Simulation summary

Ni3B (trinickel boride) [Pnma, orthorhombic], (110) face, NM calculation by LDA → work function Φ 5.54 eV
anti-Th3P4-type La4Sb3, (321) face by r2SCAN+rVV10 → surface energy γ 1.04 J m⁻²
BaZn(CN2)2 [Pbca, orthorhombic] by an optimally tuned hybrid with spin-orbit coupling → theoretical band gap 6.20 eV
Hg3In2Se6 [R3, rhombohedral] by HSEsol → net spin moment 0.00 μ_B/atom
BaGaAlS4 [Fddd] by r2SCAN+rVV10 → incompressibility 42 GPa
Zr2NiGe2 [C2/m, monoclinic], (20-1) face, NM calculation by r2SCAN → work function Φ 3.26 eV
Ba15LaCu8O24 [C2, monoclinic] by r2SCAN+U → cell volume per atom 17.0 A^3/atom
LiScS2 [R-3m, rhombohedral] by HSE06 with spin-orbit coupling → minimum direct gap minus fundamental gap from HSE06 with spin-orbit coupling 1.16 eV, HSE06 band gap reduction due to spin-orbit coupling 0.04 eV
Ba2CaIrO6 [Fm-3m, cubic] by r2SCAN → enthalpy of formation -2.40 eV/atom
Zn4O(AsO4)2 [P21/c, monoclinic] by r2SCAN+rVV10 → cell volume per atom 11.8 A^3/atom [experiment: volume 11.92 Å³/atom (diffraction)]
(H3O)4HfTaF12 [P-1, triclinic] by r2SCAN+rVV10 (remark: the magnetic order is undecided) → highest magnetic moment on any atom 0.37 Bohr magnetons, saturation magnetic polarisation Js 0.04 T, FM stabilisation energy against the most favourable competing order 0.0 meV per magnetic atom
TiSn4O10 [P-1, triclinic], (112) face by r2SCAN → E_vac − E_VBM 7.61 eV